BaMnSTe (space group Pmm2) was studied in PET-OMat-S (machine-learned potential), where its ΔE_f equals -1.07 eV atom⁻¹. Within r2SCAN+rVV10, Ga5InN6 (space group P3m1) (+0.5% isotropic strain within the (0001) plane) is found to have a computed minimum direct band gap of 1.182 eV. Within GGA-PBEsol, LiFeF4 (space group I4_1/amd) (P = 7.5 GPa) (remark: not the ground state) is found to have a net magnetic moment μ of 0.83 Bohr magnetons per atom. Within GGA-PBEsol, Ga3AlN4 (space group Cm) (-1.2% uniaxial strain along [001]) is found to have an E_strain of 1.512 meV/atom and an applied uniaxial stress (σ > 0 for tension) of -3.538 GPa. Fe4CoNi3 (space group P4mm) (+1.2% isotropic strain within the (100) plane) was studied in GGA-PBEsol, where its net magnetic moment μ equals 1.66 Bohr magnetons per atom. Within GGA-PBE, ordered Ge0.75Si1.25C (space group Pm) is found to have an atomic volume of 13.8 Å3/atom. Within GGA-PBE, Y2AlBN4 (space group Cm) (P = 7.5 GPa) is found to have an atomic volume of 12.5 Å3/atom. Within GGA-PBE, AgCu2Ga (space group F-43m) (on the lattice of AgCu2Al) is found to have a DOS near E_F (about ±0.2 eV) of 0.275 states/eV per atom and a ⟨v_F⟩ of 11.90 10⁵ m/s. Within GGA-PBEsol, Pt3CoNi8 (space group Pmmm) is found to have a DOS near E_F (about ±0.4 eV) of 1.435 states/eV per atom, a spin polarisation in the vicinity of the Fermi level of -53.25 % and a maximum local spin moment of 1.804 Bohr magnetons. Within PBE+U, EuFe4Sn2 (space group Pnnm) is found to have an atomic volume of 18.5 Å3/atom. Within MACE-MPA-0 (machine-learned potential), YLuO3 (space group P3m1) (+2.4% uniaxial deformation along [0001]) is found to have an E_strain of 3.302 meV/atom and an applied uniaxial stress (σ > 0 for tension) of 3.339 GPa. Al2GaP2As (space group Cm) was studied in GFN1-xTB (tight binding), where its atomic volume equals 21.9 Å3/atom. Within rSCAN, Hg5S3SeTe (space group Imm2) is found to have an atomic volume of 28.6 Å3/atom. ordered Si0.5Ge0.25Sn0.25 (space group P-4m2) (-1% isotropic strain within the (110) plane) was studied in GFN1-xTB (tight binding) (remark: without LO-TO splitting), where its highest phonon wavenumber at q = 0 (without LO–TO splitting) equals 356 cm⁻¹. Within GGA-PBEsol, Ti2NbN3 (space group Immm) (+2.25% biaxial strain in the (001) plane) is found to have an atomic volume of 10.0 Å3/atom. NiPd (space group P-6m2) was studied in revPBE (remark: doubtful), where its ⟨v_F⟩ equals 1.865 10⁵ m/s. ordered CdS0.5Se0.5 (space group P4/mmm) (+1% isotropic strain within the (001) plane) was studied in GGA-PBEsol, where its unit-cell edge length a equals 3.945 Å, its lattice parameter c equals 5.489 Å, its calculated density equals 6.530 g/cm³, its average nearest-neighbor distance ⟨d_NN⟩ equals 2.745 Å, its distance from cadmium to the closest atom in its first coordination shell equals 2.745 Å and its longest Cd bond length in the first coordination shell equals 2.789 Å. Within GGA-PBE, HgLaTe2 (space group R-3m) (with the lattice vectors of KLaTe2) is found to have an average nearest-neighbor distance ⟨d_NN⟩ of 3.344 Å and a Hg-site bond length averaged over the 6 nearest neighbours of 3.572 Å. Within GGA-PBE, ordered Sn0.125Si0.875C (space group R3m) (+1% isotropic strain within the (0001) plane) is found to have an electron band mass of 0.43 m_e. rock-salt boron phosphide was studied in GGA-PBEsol, where its ΔE_f equals 0.55 eV atom⁻¹. In the lab, BP (phase not stated) shows a formation enthalpy of -27.6 kcal/mol (298 K, crystalline, fluorine bomb calorimetry). HfTiGe2Si2 (space group F222) (-0.8% isotropic strain within the (010) plane) was studied in GGA-PBE, where its DOS near E_F (about ±0.2 eV) equals 0.345 states/eV per atom, its E_strain equals 2.611 meV/atom and its average in-plane stress (σ_xx + σ_yy)/2 (tensile > 0) equals -3.071 GPa. BaZnSe2 (space group P3m1) (P = 2 GPa) was studied in AM05, where its atomic volume equals 31.3 Å3/atom. Within GGA-PBE, D019 Fe3Sn (space group P6_3/mmc) (+0.5% isotropic strain within the (0001) plane) is found to have an atomic volume of 14.0 Å3/atom. Measurements on unstrained Fe3Sn (P63/mmc) find a volume of 13.98 Å³/atom (diffraction). Within GGA-PBE, CsCrP2Se7 (space group C2) is found to have a computed VBM–CBM gap of 0.76 eV. hexagonal potassium antimonide (P = 2 GPa) was studied in GGA-PBE, where its electron band mass equals 0.15 m_e. xanthoconite (silver thioarsenite) (-1% uniaxial deformation along [001]) was studied in HSE06@PBE, where its computed minimum direct band gap equals 2.753 eV. Experimentally, unstrained Ag3AsS3 (R3c) has a smallest direct gap of 2.17 eV (optical absorption). Ag2In (space group R-3m) was studied in GGA-PBEsol, where its product of resistivity and electron mean free path in the ab plane equals 8.120 10⁻¹⁶ Ω m² and its ρλ product along [001] equals 9.977 10⁻¹⁶ Ω m². Within GFN1-xTB (tight binding), β-Si3N4 (space group P63/m) is found to have an electron band mass of 1.26 m_e. In the lab, Si3N4 (amorphous) shows an electron mass of 0.5 m_e (film, approximate value). Within r²SCAN, ordered W0.125Mo0.875N (space group Cm) (+1.5% isotropic strain within the (010) plane) is found to have an atomic volume of 10.3 Å3/atom. Within MACE-MPA-0+D3(BJ) (machine-learned potential), a 2D form of ordered Hf0.75Ti0.25S2 (in-plane ε_xx = ε_yy = +2%) is found to have a wavenumber of the lowest-lying optical phonon at the Brillouin zone centre (negative if imaginary) of 35.49 cm⁻¹. fcc cobalt was studied in GGA-PBE, where its C12 equals 173.1 GPa, its C44 equals 147.7 GPa and its maximum local spin moment equals 1.736 Bohr magnetons. In the lab, Co (Fm-3m) shows a C12 of 160 GPa (298 K) and a C44 of 92 GPa (298 K). In the lab, Co (cubic close-packed (fcc), nanocrystalline, Fm-3m) shows an ordered moment of 1.8 μB (film, 21.6 nm, for Co, 300 K, SQUID magnetometry). Within GGA-PBEsol, carbon (C) (space group Fd-3m) (+2.4% isotropic strain within the (001) plane) is found to have a wavenumber of the lowest-lying optical phonon at the Brillouin zone centre (negative if imaginary) of 1249 cm⁻¹.